r²SCAN predicts that PtCu3 (space group P-6m2) has a basal-plane ρλ of 6.845 10⁻¹⁶ Ω m² and a ρλ product along [001] of 11.69 10⁻¹⁶ Ω m². When SrO (Fm-3m) is measured, the longitudinal speed of sound is 5.771 km/s (rock salt, single crystal, 298 K, Hill average from single-crystal constants, ultrasonic pulse), the transverse speed of sound is 3.49 km/s (240 K, Hill average of single-crystal elastic constants) and the Debye temperature is 437.8 K (rock salt, 298 K, from elastic constants, Hill average of single-crystal elastic constants, ultrasonic pulse). DFT-LDA gives rock-salt SrO (space group Fm-3m) a speed of sound (longitudinal, polycrystalline) of 6.000 km/s, a shear sound speed (polycrystalline) of 3.483 km/s and a Debye temperature from elastic wave velocities of 454.3 K. r²SCAN predicts that LiAg7 (space group Fm-3m) has a B0 of 91 GPa. GGA-PBEsol predicts that half-Heusler ZrCoAs (remark: doubtful) has an average electron effective mass of 2.30 m_e. GGA-PBEsol predicts that Nb2MoCN2 (space group #187) has a mass density of 8.425 g/cm3, an average nearest-neighbor distance of 2.185 angstrom, an a-axis length of 2.932 angstrom, a cell parameter along the c axis of 8.521 angstrom and an average distance from the Mo site to its 6 nearest neighbors of 2.159 angstrom. In experiments on KF (Fm-3m), the volume is 19.11 Å³/atom (diffraction). AM05 predicts that B1 KF has an atomic volume of 19.3 A^3/atom. Experimentally, CsCl (Pm-3m) has a bulk modulus of 18 GPa (static compression). GGA-PBE predicts that α-CsCl (space group Pm-3m) has a B0 of 14 GPa. GGA-PBEsol predicts that W2RuAl5 (space group #123) has a minimum optical phonon frequency ω_min at the Γ point (imaginary modes negative) of 55.49 cm^-1.